## BaZrV₂O₈ (space group P3̄m1, #164)
DFT-r2SCAN results
strongest infrared line: 732 cm-1
strongest infrared line's intensity: 9585 km/mol
total infrared intensity: 16199 km/mol
highest polar longitudinal frequency: 988 cm-1

## CrMoF₆ (space group R3̄, #148), evaluated at temperature T = 600 K
r2SCAN+U results
lattice thermal conductivity within one 100 nm grain (a): 3.8 W/(m K)
lattice thermal conductivity within one 100 nm grain (b): 3.8 W/(m K)
lattice thermal conductivity within one 100 nm grain (c): 5.4 W/(m K)

## Tl₂SrO₄ (space group Pnma, #62)
DFT-r2SCAN results
rms displacement at 298 K (Tl, a): 0.081 Å
rms displacement at 298 K (Tl, b): 0.076 Å
rms displacement at 298 K (Tl, c): 0.075 Å
rms displacement at 298 K (Sr, a): 0.088 Å
rms displacement at 298 K (Sr, b): 0.079 Å
rms displacement at 298 K (Sr, c): 0.086 Å

## 6H-strontium manganite (space group P6₃/mmc, #194)
r2SCAN+U results
bulk modulus: 156 GPa
experiment: bulk modulus 143.7 GPa (6-layer polytype, powder, synchrotron XRD in diamond anvil cell)

## gallogermanate iodide sodalite (Na₄Ga₃Ge₃O₁₂I), evaluated at temperature T = 300 K
DFT-r2SCAN results
lattice thermal conductivity: 2.4 W/(m K)
isotopically pure lattice thermal conductivity: 2.4 W/(m K)
lattice thermal conductivity in 100 nm grains: 1.6 W/(m K)
lattice thermal diffusivity: 1.3 mm²/s
isochoric heat capacity: 1.84 MJ/(m³ K)
heat capacity weighted anharmonic linewidth percent of frequency: 2.7

## YSc₃(BO₃)₄ (space group P1̄, #2), CB electrons
HSE06+SOC results
Seebeck coefficient at 300 K (doping 1e+18 per cm³): -575 μV/K
Seebeck coefficient at 300 K (doping 1e+19 per cm³): -379 μV/K
Seebeck coefficient at 300 K (doping 1e+20 per cm³): -203 μV/K
Seebeck coefficient at 300 K (doping 1e+21 per cm³): -87 μV/K

## half-Heusler HfRhSb (space group F-43m)
DFT-r2SCAN results
largest Pockels coefficient: 0.35 pm/V
largest n3r: 19.5 pm/V
largest n3r over the permittivity along the field: 0.95 pm/V
refractive index: 3.817

## LaCuSnSe3 (space group P21/m), holes
r2SCAN+SOC results
remark: The undoped crystal's own electrons and holes change the coefficient by 10 μV/K or more up to 10¹⁸ per cm³ at 900 K, and the second set's often at heavier doping and lower temperature too. Those values hang on the gap, and on giving electrons and holes the same relaxation time. r2SCAN usually makes a gap too narrow
Seebeck coefficient at 900 K (doping 1e+18 per cm³): 672 μV/K
Seebeck coefficient at 900 K (doping 1e+19 per cm³): 517 μV/K
Seebeck coefficient at 900 K (doping 1e+20 per cm³): 322 μV/K
Seebeck coefficient at 900 K (doping 1e+21 per cm³): 147 μV/K